First-principles data

PrScO3 (praseodymium scandium oxide) (Pnma), based on the r2SCAN crystal structure by HISS (remark: 4f levels left out) -> computed least direct gap 6.99 eV [lab value: band gap = 4.74 eV]
β-HfB2O5 by r2SCAN, Reuss's bound at 300 K -> bulk modulus 229 GPa [lab value: bulk modulus = 223 GPa (single crystal, synchrotron single-crystal X-ray diffraction in a diamond anvil cell)]
IrSi3 (P63mc) by B3LYP -> lattice constant a 4.788 Å, lattice constant c 6.602 Å [lab value: a = 4.35, c = 6.63 Å (hexagonal)]
K2FeGe3Se8 (P21) by r2SCAN -> lattice constant a 7.480 Å, lattice constant b 12.611 Å, lattice constant c 17.708 Å, cell angle β 97.17 degrees
rutile manganous fluoride (P42/mnm), lattice parameters and atomic positions from r2SCAN+U by G0W0 from r2SCAN with spin-orbit coupling -> computed band gap 6.1 eV [lab value: band gap = 9.0 eV (rutile)]
half-Heusler TiNiSb by PBE+D3 -> spin moment of Ti 0.00 μB
PtAs2 (Pa-3), on the r2SCAN structure by DD-RSH-CAM (remark: without spin–orbit coupling, which may invert its bands) -> computed band gap 0.4 eV [lab value: band gap = 0.5 eV (ceramic, thermal gap, approximate, resistivity vs temperature)]
alpha-trizinc diphosphide by r2SCANh -> volume 18 Å³/atom [lab value: volume = 18.59 Å³/atom (diffraction)]
L12 HfRh3 by AM05 -> magnetic moment 0.0 μB/atom
downeyite (selenious anhydride) by PBE0 -> computed band gap 5.9 eV
Ru-Sn compound Ru3Sn7 (Im-3m) by optB86b-vdW -> volume 21 Å³/atom [lab value: volume = 20.46 Å³/atom (293 K, diffraction)]
Li2O (Fm-3m) by BLYP -> elastic constant C33 203 GPa, elastic constant C44 54.4 GPa, elastic constant C66 54.4 GPa [lab value: C44 = 59 GPa (300 K, inelastic neutron scattering)]
BiCdO2Cl (P21/m) by HSE06 -> volume 20 Å³/atom [lab value: volume = 18.65 Å³/atom (293 K, diffraction)]
spinel zinc iron oxide by r2SCAN -> volume 11 Å³/atom [lab value: volume = 10.74 Å³/atom (diffraction)]
LaOBr (P4/nmm) by PBE+D3 -> computed least direct gap 3.64 eV [lab value: optical gap = 5.35 eV (powder, diffuse reflectance edge)]
Mn3Al2Si3O12 (Ia-3d) by PBE+D3 (remark: D3 may have made this false) -> isotropic shear modulus 84.6 GPa, isotropic Young's modulus 217 GPa, isotropic Poisson's ratio 0.282, elastic constant C11 284 GPa, elastic constant C12 107 GPa, elastic constant C13 107 GPa [lab value: shear modulus = 96.3 GPa (spessartite, garnet, single crystal, 298 K, 95 mol% spessartite), Poisson's ratio = 0.274 (garnet, 298 K, Hill average from single-crystal constants, resonance), C11 = 310 GPa (295 K, Brillouin scattering), C12 = 114 GPa (295 K, Brillouin scattering)]
CsCl-type caesium bromide (Pm-3m) by r2SCAN -> lattice constant a 4.330 Å [lab value: a = 4.296 Å (CsCl type)]
alpha-caesium chloride by BLYP -> TO phonon at Γ 60.5 cm⁻¹ [lab value: zone-centre TO phonon = 99 cm⁻¹ (infrared reflectivity oscillator fit)]
Ni2MnGa (Fm-3m) by r2SCAN+rVV10 -> formation energy -0.4 eV/atom [lab value: formation enthalpy = -119.2 kJ/mol (298 K, direct reaction calorimetry)]
orthorhombic chromium monoarsenide by PBE+D3 -> volume 15 Å³/atom [lab value: volume = 15.57 Å³/atom (diffraction)]
Cs2AgBiBr6 (caesium silver bismuth bromide) (Fm-3m) by r2SCAN+D3 -> lattice constant a 11.268 Å [lab value: a = 11.27 Å (cubic double perovskite, single crystal, single-crystal X-ray diffraction)]
Sm4GaSbS9 (Aea2), based on the r2SCAN crystal structure by LAK (remark: 4f levels left out) -> computed least direct gap 2.85 eV [lab value: band gap = 2.23 eV (orthorhombic)]
chalcopyrite cadmium silicon diarsenide by BEEF-vdW -> lattice constant a 6.017 Å, lattice constant c 11.085 Å [lab value: a = 5.885, c = 10.881 Å (experimental value quoted from earlier work)]
rock salt ytterbium(II) sulfide (Fm-3m) by HSE06+D3 -> isotropic shear modulus 51.1 GPa, isotropic Young's modulus 121 GPa, isotropic Poisson's ratio 0.187, elastic constant C11 173 GPa, elastic constant C12 10.3 GPa, elastic constant C13 10.3 GPa